Computed values

Calculations on Cd5S3SeTe (Imm2, orthorhombic) (8 GPa) with HSE06+D3(BJ) yield a calculated band gap of 1.67 eV. With SevenNet-0 (machine-learned potential), we obtain for zirconium germanate (Cmmm, orthorhombic) (remark: without LO-TO splitting) a highest zone-center phonon frequency of 750 cm-1. As measured, ZrGeO4 (I41/a) has a highest zone-centre phonon of 802 cm⁻¹ (powder, Raman spectroscopy). With r2SCAN, we obtain for LiLaHfTiO6 (F-43m) (at 2.5 GPa) a volume of 12.3 Å³/atom. Calculations on HfZr5N6 (P2/m, monoclinic) ((001) biaxial strain, ε = +1.2%) with PET-OMat-S (machine-learned potential) yield a volume of 12.2 Å³/atom.